DFT results

[DD-r2SCANH with spin-orbit coupling] TlTiSbO6 (P312): offset of the lowest direct gap above the band gap computed with DD-r²SCANH = 0.30 eV
[HSE06] trigonal In₄Sb₂S₉ (P-3c1, no. 165): calculated lowest direct bandgap = 1.53 eV, D_calc = 4.71 g/cm³, energy above the convex hull of competing phases = 95 meV per atom
[PBEsol] Cr₂GaC MAX phase: formation enthalpy = -0.20 eV per atom
[HSE06, with r2SCAN's spin-orbit correction] monoclinic Pb₃MoO₆ (C2/c, no. 15): calculated photodiode band gap = 3.06 eV
[r²SCAN] tetragonal RbCaSb (P4/nmm, no. 129): clamped-ion permittivity ε∞ computed with the r2SCAN functional = 5.40
[r²SCAN] RbKP3 (Fmmm): calculated VBM–CBM gap = 0.95 eV
[r²SCAN] tetragonal Nb₂Co (I4/mcm, no. 140), (312)-oriented surface, treated as non-magnetic: work function Φ = 4.19 eV
[HSE06] monoclinic SrW₂O₆ (C2/m, no. 12): calculated lowest direct bandgap = 2.62 eV, D_calc = 7.27 g/cm³, energy above the convex hull of competing phases = 50 meV per atom
[PBEsol against the same mixture relaxed again] ScBC (P63/mmc), compare: mixture: ΔE vs. competing-phase mixture (PBEsol) = -37 meV per atom
[r²SCAN] half-Heusler ThNiSn: formation enthalpy = -0.73 eV per atom
[r2SCAN+rVV10] Zr3N4 (Pnma): shear modulus = 100 GPa, elastic modulus = 258 GPa; vs experiment: Zr3N4 (Pnma): Young's modulus 171.5 GPa (film, mean of five paired hardness and modulus readings)
[r²SCAN] Ni5Si3 (P63/mcm): D_calc = 7.05 g/cm³, energy above the convex hull of competing phases = 38 meV per atom, cohesion energy = 5.14 eV per atom, electronic density of states at the Fermi level N(EF) = 0.38 per eV per atom